Calculated properties

V$_3$Se [No. 121] by r2SCAN -> formation energy -0.31 eV/atom
Pt$_4$MgGa$_5$ [No. 8], +2% [001] uniaxial strain, lateral dimensions fixed by HSE06 -> computed E$_{gap}$ 0.00 eV
YGe$_3$ [No. 139] by HSE06 -> formation energy -0.38 eV/atom
iron trigallide (FeGa$_3$) [No. 136], under +2.25% shear between [100] and [001] by GLLB-SC -> harmonic average of the effective mass of holes over crystal directions 0.842 m_0
RbAgSiH$_6$ [No. 149] by r2SCAN -> cell volume per atom 13.9 A^3/atom
MgZnGe [No. 194] by OFR2 -> formation energy -0.05 eV/atom
Zr$_4$PtIn$_3$ [No. 123] by SevenNet-0 (machine-learned potential) -> lowest optical-branch frequency at the BZ center (negative for an imaginary mode) 37.69 1/cm
MgSc$_2$SnO$_6$ [No. 187] by SevenNet-0 (machine-learned potential) -> elastic stiffness c44 70.29 GPa, Poisson's ratio (Hill) 0.366, polycrystalline P-wave velocity 6.875 km s⁻¹, shear sound speed (polycrystalline) 3.156 km s⁻¹, elastic Debye temperature θ$_D$ 457.5 K
ZrSc2Pt3Cd3 [Amm2] by r²SCAN+D3(BJ) -> N(E) within ~0.2 eV of E$_F$ 0.722 states/eV per atom
zirconium trisulphide (ZrS$_3$) [No. 63], external pressure of 1.5 GPa by r²SCAN+D3(BJ) (remark: doubtful) -> harmonic average of the effective mass of holes over crystal directions 1.840 m_0 [experiment: ZrS3 (P21/m) at ambient pressure: hole mass = 0.87 m_e (along b, nano-ARPES)]
La-326 (La$_3$Ni$_2$O$_6$) [No. 139], external pressure of 4 GPa by r2SCAN -> relative volume variation -2.542 %
Ni$_2$CoIn$_2$ [No. 156] by PET-OMat-S (machine-learned potential) -> Voigt–Reuss–Hill shear modulus 25.62 GPa, isotropic Young's modulus in the Voigt–Reuss–Hill (VRH) scheme 71.18 GPa, elastic stiffness c11 137.5 GPa, elastic stiffness c12 107.0 GPa, elastic stiffness c13 69.51 GPa, elastic stiffness c33 199.7 GPa